Calculated properties

At the PET-MAD-S 1.6 (machine-learned potential) level, V4ZnC2As in P-6m2, No. 187 (+1.5% strain applied along the [11-20] axis) shows a volume of 12 Å3/atom.
At the MACE-MPA-0 (machine-learned potential) level, cubic perovskite TlNiF3 in Pm-3m, No. 221 (remark: not the ground state) shows a volume of 14 Å3/atom.
When unstrained CsPbBr3 (Pm-3m) is measured, the volume is 40.45 Å³/atom (diffraction). At the PET-OMAD-S (machine-learned potential) level, cubic CsPbBr3 (-1.5% strain applied along the [001] axis) shows a volume of 40 Å3/atom.
At the DFT-r2SCAN level, CaPtGa6 in P4/mmm (-0.5% biaxial strain in the (001) plane) shows a volume of 19 Å3/atom.
According to DFT-r2SCAN, scheelite-type SrWO4 (-2.4% biaxial strain parallel to (110)) has a volume of 14 Å3/atom.
According to PET-MAD-S 1.6 (machine-learned potential), MgRuCuZn in Pmmm has a volume of 14 Å3/atom.
According to DFT-PBEsol, CdHfF6 in R-3, No. 148 has a volume of 19 Å3/atom.
At the DFT (LDA) level, Hf2VWC4 in C2/m shows a volume of 11 Å3/atom.
As measured, C4H7BrINS2 (Cc) has a volume of 14.56 Å³/atom (293 K, diffraction). At the HSE06+D3 level, C4H7BrINS2 in Cc, No. 9 shows a volume of 15 Å3/atom.
At the DFT-HSE06 level, Ti6RhPd in Pm-3 shows a volume of 16 Å3/atom.
According to MACE-MPA-0 (machine-learned potential), Ni3AuSn2Sb in Cm, No. 8 has a volume of 18 Å3/atom.
According to PET-OMat-S (machine-learned potential), Ru7Mn3 in P3m1 has a volume of 13 Å3/atom.
At the PET-OMAD-S (machine-learned potential) level, Cu4CdHgSn2Te8 in Amm2, No. 38 (at p = 2 GPa) shows a volume of 29 Å3/atom.
According to SevenNet-l3i5 (machine-learned potential), BeHg4Se3Te2 in Imm2 has a volume of 30 Å3/atom.
As measured, unstrained Nb2O5 (C2/c) has a volume of 11.91 Å³/atom (diffraction). According to HISS, N-Nb2O5 in C2/m, No. 12 (-2% biaxial strain parallel to (001)) has a volume of 13 Å3/atom.
At the DFT-PBEsol level, Rb2SeCl4Br2 in I4/mmm, No. 139 shows a volume of 29 Å3/atom.
At the DFT-r2SCAN level, Hg4BeSe2Te3 in R3m, No. 160 shows a volume of 31 Å3/atom.
According to Stillinger-Weber (force field), HgZn3Se3Te in R3m, No. 160 has a volume of 25 Å3/atom.
According to SevenNet-0 (machine-learned potential), B19 MoRh (-1% biaxial strain parallel to (100)) has a volume of 15 Å3/atom.
At the DFT-r2SCAN level, CoSb2-type IrN2 (-1% strain applied along the [010] axis) shows a volume of 9 Å3/atom.
According to MEAM (force field), Cr3Co in Pm-3n (+1.6% uniaxial strain along [001]) has a volume of 12 Å3/atom.
At the DFT-HSE06 level, Ti6NbAl5 in Cmmm, No. 65 shows a volume of 16 Å3/atom.
According to DFT-r2SCAN, Hf3SiC in Cmcm (-2.4% biaxial strain in the (001) plane) has a volume of 16 Å3/atom.
At the r2SCAN+D3(BJ)+SOC level, NaZnP in P-6m2, No. 187 shows a volume of 20 Å3/atom.